| formula | space group | case | method | remark | result | experimental value |
|---|---|---|---|---|---|---|
| Ba2HfO4 | I4/mmm | - | GW (G₀W₀@PBEsol) | - | calculated lowest direct bandgap 5.092 eV | - |
| MgScGaO4 | R3m | under biaxial strain of +1.5% in the (0001) plane | mBJ | - | calculated lowest direct bandgap 5.348 eV | - |
| niobium disulfide | - | nanosheet | DFT-PBEsol | without LO-TO splitting | ω_max(Γ) 388 cm-1 | - |
| TiMoS2Se2 | P3m1 | uniaxial strain ∥ [11-20]: +1.5%, transverse dimensions constant | GFN1-xTB (tight binding) | doubtful: it relaxed to a cell whose proportions differ from the given one's by over 8% | near-Fermi-level density of states (DOS, window half-width ≈ 0.4 eV) 0.466 states/eV per atom; strain energy E_s 1.735 meV/atom; uniaxial tensile stress (negative in compression) 1.758 GPa | - |
| Cu3CoNi2P3 | Amm2 | -1.5% biaxial strain in (010), no Poisson relaxation | DFT-PBE | - | calculated E_gap 0.00 eV | - |
| C14 HfAl2 | P63/mmc | under biaxial strain of +1.6% in the (0001) plane | DFT-PBEsol | - | near-Fermi-level density of states (DOS, window half-width ≈ 0.4 eV) 0.382 states/eV per atom; strain energy E_s 7.255 meV/atom; average of the two in-plane principal stresses (tension taken as positive) 4.209 GPa | - |
| CSi7 | P-4m2 | - | DFT-PBEsol | - | Debye temperature Θ_D from the average sound velocity 655.3 K | - |
| PbMgF4 | Pmn21 | - | DFT-PBE | doubtful | hole effective mass m_h* harmonically averaged over directions 2.916 m₀ | - |
| Ga8Se5S3 | P3m1 | - | SevenNet-0+D3(BJ) (machine-learned potential) | - | bulk modulus B 27 GPa | - |
| Ga2AlAs3 | R3 | - | PET-OMat-S (machine-learned potential) | - | c44 32.85 GPa; Hill-averaged Poisson ratio 0.240; empirical-model Hv 5.860 GPa; longitudinal wave speed c_L in a polycrystal 4.983 km/s; polycrystalline transverse sound velocity 2.916 km/s; Debye temperature Θ_D from the average sound velocity 335.0 K | - |
| SC16 copper(I) bromide | - | P = 4 GPa | DFT-PBE | - | mean atomic volume 19.8 Å^3/atom | CuBr (F-43m) at ambient pressure: volume = 23.09 Å³/atom (diffraction) |
| GaAl11 | Amm2 | - | DFT-PBEsol | - | cell length a 9.390 angstrom; unit-cell edge length b 2.854 angstrom; cell length c 14.69 angstrom; crystal density 3.093 g/cc; ⟨d_NN⟩ 2.827 angstrom | - |